At the GGA-PBEsol level, Sn3Ti3P8 [P-6] (at 1 GPa) shows a V/N of 22.8 Å³/atom. According to DFT-LDA, ordered Cd0.5Zn0.5S [P3m1] has a V/N of 21.4 Å³/atom. At the PET-OMat-S (machine-learned potential) level, Al6Cu2Pt [P-3m1] shows a V/N of 16.6 Å³/atom. Experiment gives CZr (Fm-3m) at ambient pressure a volume of 12.98 Å³/atom (298 K, diffraction). According to PET-OMat-S (machine-learned potential), CZr [P6_3/mmc] (at 15 GPa) has a V/N of 12.3 Å³/atom. According to PBE+D3(BJ), F2MoN2W [P-6m2] has a V/N of 12.1 Å³/atom. According to r²SCAN, FeLiP [P4/nmm] (-3% uniaxial strain along [001]) has a V/N of 12.9 Å³/atom. At the PBE+D3(BJ) level, NbSeTe [P-3m1] shows a V/N of 23.4 Å³/atom. According to SevenNet-l3i5 (machine-learned potential), CNNb2 [Pmm2] has a V/N of 11.5 Å³/atom. At the PET-OMat-S (machine-learned potential) level, Al2CHf4N [P-3m1] (-0.8% biaxial strain in the (0001) plane) shows a V/N of 16.1 Å³/atom. According to PET-OMat-S (machine-learned potential), TiW [P4/mmm] has a V/N of 16.6 Å³/atom. According to GGA-PBE, CoMnNiPt [Pmmm] has a V/N of 12.7 Å³/atom. At the DFT-LDA level, MgN2RbSc [P-4m2] shows a V/N of 18.9 Å³/atom.